When AgCdPuO5 in C2/c is calculated with r2SCAN+U, the calculated smallest valence-to-conduction band separation at the same k-point is 0.95 eV and the bandgap calculated with spin–orbit coupling (SOC) is 0.62 eV.

We ran r2SCAN+rVV10 on LiRuBr6 in C2/m and found that its calculated smallest valence-to-conduction band separation at the same k-point is 0.41 eV.

When SrSb2B4O12 in C2/c is calculated with r2SCAN meta-GGA, the calculated smallest valence-to-conduction band separation at the same k-point is 4.55 eV and the bandgap calculated with spin–orbit coupling (SOC) is 4.30 eV.

When C18H16BNO4 in Cc is calculated with r2SCAN+rVV10, the calculated smallest valence-to-conduction band separation at the same k-point is 2.32 eV.

We ran HSE06 hybrid DFT on C11H12ClFN2O2 in P-1 and found that its calculated smallest valence-to-conduction band separation at the same k-point is 3.92 eV and its bandgap calculated with spin–orbit coupling (SOC) is 3.89 eV.

When C10H10HgI2N4 in P-1 is calculated with r2SCAN+rVV10, the calculated smallest valence-to-conduction band separation at the same k-point is 1.68 eV and the bandgap calculated with spin–orbit coupling (SOC) is 1.50 eV.

We ran HSE06 hybrid DFT on Ba3ZnIrO6 in C2/c and found that its calculated smallest valence-to-conduction band separation at the same k-point is 1.51 eV.

When NaGdTi2O6 in Pmn2_1 is calculated with HSE06 hybrid DFT, the calculated smallest valence-to-conduction band separation at the same k-point is 4.06 eV.

When Cd2P3I in C2/c is calculated with HSE06 hybrid DFT, the calculated smallest valence-to-conduction band separation at the same k-point is 2.31 eV, the bandgap calculated with spin–orbit coupling (SOC) is 1.78 eV and the calculated min. direct gap (incl. SOC) is 2.28 eV. Measurements on it find a band gap of 1.74 eV (powder). Measurements on Cd2P3I (Cc) find a band gap of 1.83 eV.

When RbNaYCl5 in C2/c is calculated with HSE06 hybrid DFT, the calculated smallest valence-to-conduction band separation at the same k-point is 6.26 eV and the bandgap calculated with spin–orbit coupling (SOC) is 6.26 eV.

We ran HSE06 hybrid DFT on CuMn2(PO4)3 in P-1 and found that its calculated smallest valence-to-conduction band separation at the same k-point is 2.60 eV.

We ran HSE06 hybrid DFT on MnIn2Zr2Se6 in C2/m and found that its calculated smallest valence-to-conduction band separation at the same k-point is 0.62 eV.

We ran HSE06 hybrid DFT on Cs2K3CuSb2 in R-3m and found that its calculated smallest valence-to-conduction band separation at the same k-point is 1.87 eV, its bandgap calculated with spin–orbit coupling (SOC) is 1.58 eV and its calculated min. direct gap (incl. SOC) is 1.72 eV.

We ran GW (G0W0@r2SCAN) on YCrTeO6 in P-31c and found that its calculated smallest valence-to-conduction band separation at the same k-point is 4.29 eV, its bandgap calculated with spin–orbit coupling (SOC) is 4.19 eV, its quasiparticle residue at the top of the valence band is 0.73 and its renormalisation factor Z at the conduction-band minimum is 0.80.

We ran HSE06 hybrid DFT on KPuMo2O8 in P-3m1 and found that its calculated smallest valence-to-conduction band separation at the same k-point is 2.59 eV.

When Ra3SeS2 in P-3m1 is calculated with HSE06 hybrid DFT, the calculated smallest valence-to-conduction band separation at the same k-point is 3.20 eV, the bandgap calculated with spin–orbit coupling (SOC) is 2.98 eV and the calculated min. direct gap (incl. SOC) is 2.98 eV.

When ZnInGaSe2S2 in P1 is calculated with HSE06 hybrid DFT, the calculated smallest valence-to-conduction band separation at the same k-point is 2.54 eV and the bandgap calculated with spin–orbit coupling (SOC) is 2.48 eV.

We ran HSE06 hybrid DFT on AuSbOSe in P21 and found that its calculated smallest valence-to-conduction band separation at the same k-point is 2.43 eV, its bandgap calculated with spin–orbit coupling (SOC) is 2.28 eV and its calculated min. direct gap (incl. SOC) is 2.34 eV.

When C4H3N2O3PZn in P2_1/c is calculated with HSE06 hybrid DFT, the calculated smallest valence-to-conduction band separation at the same k-point is 4.18 eV and the bandgap calculated with spin–orbit coupling (SOC) is 4.18 eV.

We ran HSE06 hybrid DFT on CsFeIrO6 in P312 and found that its calculated smallest valence-to-conduction band separation at the same k-point is 0.77 eV.

We ran HSE06 hybrid DFT on NaBa2PuO6 in Fm-3m and found that its calculated smallest valence-to-conduction band separation at the same k-point is 3.50 eV.

When Rb3Sc3USe8 in R-3m is calculated with HSE06 hybrid DFT, the calculated smallest valence-to-conduction band separation at the same k-point is 2.09 eV.

We ran r2SCAN+U+rVV10 on Tl2CdMnBr6 in R-3 and found that its calculated smallest valence-to-conduction band separation at the same k-point is 2.45 eV and its bandgap calculated with spin–orbit coupling (SOC) is 2.43 eV.

We ran HSE06 hybrid DFT on KPuSnS3 in P2_1/m and found that its calculated smallest valence-to-conduction band separation at the same k-point is 1.75 eV.